Calculated properties

With PBE+D3(BJ), we obtain for hexagonal Ga₂TeSe in P6̄m2, #187 a theoretical bandgap energy of 0.17 eV. In the lab, GaTe0.5Se0.5 (alloy, monoclinic, C2/m) shows a band gap of 1.8 eV (nanostructure, photoluminescence).